Within the study of doping limits (r2SCAN+rVV10, against HSE06's band edges), Sr3P2H4 [Pna21] is found to have a p-type doping limit above the valence-band top of 0.39 eV, a n-type doping limit below the conduction-band bottom of 0.66 eV and a lower doping limit of 0.39 eV.
The (010) facet of AgFeW2O8 [P2/c] (on: cation) was studied in r2SCAN+U, where its adsorption energy of H2O on a metal or metalloid ion equals -1.00 eV, its adsorption energy of NH3 on a metal or metalloid ion equals -1.26 eV and its adsorption energy of H2O on a metal or metalloid ion less that of NH3 equals 0.26 eV.
Ir2CuB2 [P-3m1] was studied in DFT (r2SCAN), where its density equals 13.90 g/cm³, its energy above competing phases equals 151 meV/atom, its cohesive energy equals 6.19 eV/atom and its states at Fermi level equals 0.55 per eV per atom.
SmHf2Rh3 [P4/mmm] was studied in DFT (r2SCAN) (remark: 4f levels left out), where its computed band gap equals 0.00 eV.
sodium tetratitanate (Na2Ti4O9) [P-3c1] was studied in DFT-PBEsol, where its formation energy equals -2.88 eV/atom.
Ruddlesden-Popper distrontium stannate [I4/mmm] was studied in hybrid DFT (HSE06), where its computed band gap equals 4.51 eV. In the lab, Sr2SnO4 (Cmce) shows an optical gap of 4.6 eV (roughly, at an unstated temperature, by optical absorption).
The (113) facet of V2W [Fmmm] was studied in DFT (r2SCAN), where its surface energy equals 2.97 J/m2.
Cs8Ta5V3N16 [P-43m] was studied in DFT (r2SCAN), where its density equals 5.98 g/cm³, its energy above competing phases equals 12 meV/atom and its cohesive energy equals 5.30 eV/atom.
Within DFT (r2SCAN), CaTaN2 [Pnma] is found to have a computed band gap of 0.00 eV.
The (001) surface of Mg16Zn16OTe31 [Cmm2] was studied in DFT (r2SCAN), where its surface energy equals 0.45 J/m2.
CdSnS2 [R-3m] was studied in r2SCAN+rVV10, where its shear modulus equals 29 GPa and its Young's modulus equals 76 GPa.
Within hybrid DFT (HSE06), barium metaniobate (BaNb2O6) [Pbcn] is found to have a volume of 14.8 Å³/atom. When BaNb2O6 (P21/c) is measured, the volume is 13.86 Å³/atom (diffraction).